Simulation summary

| compound | symmetry | system | method | volume [Å³/atom] | experimental value |
|---|---|---|---|---|---|
| YSc3GaN5 | R3m | - | PET-MAD-S 1.6 (machine-learned potential) | 11.5 | - |
| B1 rubidium chloride | - | - | PBE+D4 | 36.7 | volume 35.60 Å³/atom (diffraction) |
| MgAl2ZrO6 | P4/mmm | - | r2SCAN | 9.5 | - |
| Fe2CoPtNi4 | Pmm2 | +3% uniaxial strain along [010] | MACE-MPA-0 (machine-learned potential) | 12.0 | - |